crystal; space group; case; functional; result; experiment
lanthanum gallium oxide (LaGaO3); Pm-3m; -; GW (G0W0@r2SCAN); "theoretical least direct gap 5.38 eV; quasiparticle weight at valence top 0.77; quasiparticle weight at conduction bottom 0.84; theoretical band gap with spin-orbit coupling 5.03 eV; theoretical least direct gap with spin-orbit coupling 5.33 eV"; "LaGaO3 (Pnma): band gap = 4.4 eV; LaGaO3 (orthorhombic perovskite, Pnma): band gap = 4.4 eV"
Sc3Ru3AsP2; P-62m; -; r2SCAN meta-GGA; "plasma frequency 4.03 eV; rms Fermi velocity 5.41 ×10⁵ m/s; resistivity times mean free path 17.1 ×10⁻¹⁶ Ω m²; lowest plasma frequency 1.69 eV; highest plasma frequency 6.56 eV; resistivity times mean free path along best axis 6.72 ×10⁻¹⁶ Ω m²"; -
europium rhenium oxide (EuRe2O8); P-3m1; -; r2SCAN+rVV10; "electrons per atom (filled shells, O 2p) 4.7; band centre from the valence band top (filled shells, O 2p) -5.85 eV"; -
lanthanum indium sulfide (LaInS3); P21/m; -; r2SCAN meta-GGA; "quadrupole coupling size (In) 181 MHz; highest NQR line (In) 30.1 MHz"; -
calcium nickel ruthenium phosphide (Ca2Ni3RuP4); P-4m2; 99Ru Mössbauer resonance; r2SCAN meta-GGA; "isomer shift against Ru metal (Ru) -0.37 mm/s; quadrupole coupling (Ru) -0.26 mm/s; field gradient Vzz (Ru) -3.41 ×10²¹ V/m²; field gradient's asymmetry (Ru) 0.00"; -
nickel tin fluoride (NiSnF4); C2; -; r2SCAN+U+rVV10; mean electron effective mass 1.40 electron masses; -
Ca2IrGa3; R-3m; -; r2SCAN meta-GGA; resistivity times mean free path along worst axis 14.1 ×10⁻¹⁶ Ω m²; -
Hg2TeBr3; P21/c; -; r2SCAN+rVV10; "electrons per atom (filled shells, Br 4p) 5.6; band centre from the valence band top (filled shells, Br 4p) -1.60 eV"; -